Calculated properties

cubic SrTiO3 [Pm-3m] by rSCAN → theoretical smallest direct gap 2.584 eV [measured: smallest direct gap = 3.75 eV (cubic perovskite)]
Na2TaNbO6 [R3], (0001) biaxial strain, ε = -1% by HSE06@PBE → theoretical smallest direct gap 4.781 eV
Mg2AsI [R3m], -1.5% biaxial strain in the (0001) plane by HSE06@PBE → theoretical smallest direct gap 1.542 eV
Li3TaO4 [Pmn2_1] by HSE06 → theoretical smallest direct gap 7.239 eV [measured: Li3TaO4 (alloy, Fm-3m): smallest direct gap = 4.95 eV (diffuse reflectance)]